orthorhombic Ta<sub>3</sub>Ru<sub>3</sub>AgAl (Pmm2, no. 25), using the Mo<sub>3</sub>Ru<sub>3</sub>AgAl cell parameters / r²SCAN / elastic Debye temperature θ$_{D}$: 366.2 K
CaHMnP (P6$_{3}$mc), lattice parameters set to CaZnPH values / GGA-PBEsol / mean nearest-neighbour distance: 2.048 Å / d$_{avg}$ (Mn site to first-shell neighbours): 1.722 Å
HfO$_{4}$W (I4$_{1}$md) / GGA-PBEsol / enthalpy of formation: -2.64 eV per atom
Cu$_{2}$S$_{3}$Si (Imm2) / r2SCAN0 / calculated energy gap: 2.01 eV; vs experiment: Cu2S3Si (Cc): band gap = 2.56 eV (powder)
HfNaNbO$_{6}$Pb (F-43m) / r²SCAN / atomic volume: 13.2 Å^3/atom
Ge$_{8}$Pd$_{3}$Pt$_{3}$ (Pm), 50% unlike-species pairs, Pm ordering / r²SCAN / atomic volume: 17.5 Å^3/atom
Ga$_{7}$Ti (Fm-3m) / PBEsol+DMFT / maximum PM-phase persistent d-shell moment: 0.204 μB / largest instantaneous d-electron local moment: 1.675 μB / quasiparticle mass enhancement 1/Z: 1.095
Cu$_{2}$GeTe$_{4}$Zn (Ama2), +1.5% strain applied along the [010] axis / SG4 / atomic volume: 26.6 Å^3/atom
Ti5MoCo4 (P4/mmm), +0.75% biaxial strain in the (001) plane / r²SCAN / strain perpendicular to the (001) plane: -0.523 %
BiBr$_{2}$Pb$_{4}$Sb (Imma) / SevenNet-l3i5 (machine-learned potential) / enthalpy of formation: -0.32 eV per atom
Cu$_{2}$Sc$_{3}$Zn (P4/mmm) / HSE / density of states within about 0.2 eV of the Fermi energy: 0.481 states/eV per atom / modulus of rigidity (Hill average): 42.47 GPa / E$_{Hill}$: 109.2 GPa / single-crystal elastic constant C11: 119.7 GPa / single-crystal elastic constant C12: 67.96 GPa / single-crystal elastic constant C13: 67.34 GPa
Sc8Ge4TeSe3 (R-3m), on the lattice of Sc8Si4TeSe3 / r²SCAN (remark: doubtful: differences from other cells or methods may come from unequal k-meshes, smearings or other settings) / B$_{0}$: 80 GPa
Ga4AlP2As3 (Imm2), +2.4% biaxial strain in the (010) plane, other dimensions held / PET-MAD-S 1.6 (machine-learned potential) / strain-induced change in total energy: 12.85 meV per atom / mean in-plane stress σ$_{∥}$ (positive = tensile): 3.751 GPa
O$_{8}$TaV$_{3}$ (R-3) / GGA-PBEsol / atomic volume: 9.4 Å^3/atom
BaLaNbO$_{6}$Zn (P1) / r2SCAN0 / calculated E$_{g}$ (direct): 5.949 eV
C$_{4}$H$_{10}$Te (P1) / LDA / reciprocal of the direction-averaged inverse hole effective mass: 3.506 m0